C6H9BrN4O (P-1): theory against experiment

Volume. Calculations give 10.28 Å³/atom with r2SCAN+rVV10. Measurements give 10.99 Å³/atom (223 K, diffraction).